Computed values

## Co3 S1 Se1 Si2 in R3m, neutral Co-on-Si antisite (CoSi) (8-fold site), supercell size: 28 atoms, reference: pure elements
GGA-PBEsol results
E_form: 1.26 eV

## Al8 C3 Si3 in P1, neutral vacancy on the C sublattice (VC) (site 3 of 3), supercell size: 28 atoms, reference: pure elements
PW91 results
remark: doubtful: it includes the strain energy of another functional's geometry
E_form: 1.30 eV

## double perovskite Cs2AgSbCl6 in Fm-3m, neutral Cs vacancy, 30-atom cell
WC results
calculated largest eigenvalue gap in the neighborhood of the Fermi level: 1.383 eV
calculated energy of the lowest unoccupied state relative to the highest occupied state: 0.000 eV

## Ge1 Pt2 Si1 in Pmc21, (0 1 0) surface plane, 6.1 Å thick
GGA-PBEsol results
vacuum work function: 4.76 eV

## Ge1 Mg1 O3 in C2/m
GGA-PBE results
enthalpy of formation: -2.03 eV per atom
experimental value: Ge1 Mg1 O3 (phase not stated): formation enthalpy -1208.3 kJ/mol (298 K)

## Pd1 S2 Se4 Ta2 in Cm, nanosheet, 2L
GGA-PBEsol results
mean density of states in a window of roughly ±0.2 eV centred on EF: 0.145 states/eV per atom

## Al5 Li1 O8 in Pmna
MACE-MPA-0 (machine-learned potential) results
K0: 200 GPa

## C2 Si1 W1 in R3m
LAK results
mean density of states in a window of roughly ±0.4 eV centred on EF: 0.361 states/eV per atom

## α-Ga2O3 in R-3c
GGA-PBE results
calculated direct band gap: 2.637 eV
experimental value: smallest direct gap 5.3 eV (α (corundum))

## Al3 As3 Ga2 Sb2 in Cm, (0 1 0) surface plane, 8.4 Å thick
PET-OMAD-S (machine-learned potential) results
surface energy: 0.61 J/m^2

## ScInO3 in R32
MS2 results
remark: doubtful: it includes the strain energy of another functional's geometry
enthalpy of formation: -2.71 eV per atom

## GaAlN2 in P3m1, (11-20) surface, 4.7 Å film
GGA-PBEsol results
conduction band minimum below the vacuum level: 3.90 eV

## TiV3Al2C2 in P3m1, Ge substituting for Al (next to 6 Al and 6 V), 1 in 8
PET-OMat-S (machine-learned potential) results
substitution energy: -0.04 eV

## Mo1 S2 Se2 W1 in Pm, nanosheet, 1L
PET-OMAD-S+D3(BJ) (machine-learned potential) results
enthalpy of formation: -0.69 eV per atom

## Bi1 Cl1 Te1 in P63mc, nanosheet, 3L
LDA (VWN) results
calculated E_gap: 0.25 eV
experimental value: bulk Bi1 Cl1 Te1 (polar hexagonal layered, P63mc): band gap 0.7 eV (optical spectroscopy)

## Cu5 Lu1 in F-43m, Pd dopant on a Cu site (PdCu) (16-fold site), substituted fraction x = 1/20
WC results
remark: doubtful: it includes the strain energy of another functional's geometry
substitution energy: -1.09 eV

## AuCuSn2 in P-3m1, (10-10) surface, 3.7 Å film
RPBE results
surface energy: 0.52 J/m^2

## BiSbSe2Te, neutral Se vacancy (next to 2 Bi and 1 Sb) in a sheet, 20-atom cell
LDA results
VBM depth below vacuum: 5.14 eV

## Ca2HfZrTe6 in P21/c
r²SCAN results
remark: doubtful: it includes the strain energy of another functional's geometry
enthalpy of mixing ΔH_mix from the Pnma end members CaHfTe3 and CaZrTe3: -0.492 meV/atom

## Hf1 O3 Pb1 in Pbam, neutral vacancy on the Pb sublattice (VPb) (8-fold site), cell size N_atoms = 40
HSE06 results
remark: doubtful
M_tot per cell: 0.499 μB
highest spin magnetic moment among all atomic sites: 0.089 μB

## Ir1 Sn1 in P-3m1, neutral vacancy on the Ir sublattice (VIr), 36-atom supercell, Ir-rich conditions
PET-OMAD-S (machine-learned potential) results
E_form: 0.54 eV

## fcc Y
TPSS results
mean density of states in a window of roughly ±0.4 eV centred on EF: 1.627 states/eV per atom

## hexagonal close-packed Ni, (0001) surface plane, 16.1 Å thick
GGA-PBEsol results
mean density of states in a window of roughly ±0.2 eV centred on EF: 1.979 states/eV per atom
spin polarization near the Fermi level: -83.48 %
highest spin magnetic moment among all atomic sites: 0.757 μB

## Bi2 S3 Sn1 in Immm
GGA-PBE results
mass per unit volume: 6.918 g/cc
mean nearest-neighbour (NN) spacing: 2.923 Å
a: 4.616 Å
lattice constant b: 5.844 Å
c lattice constant: 11.26 Å
average distance between S and its 6 nearest neighbours: 2.958 Å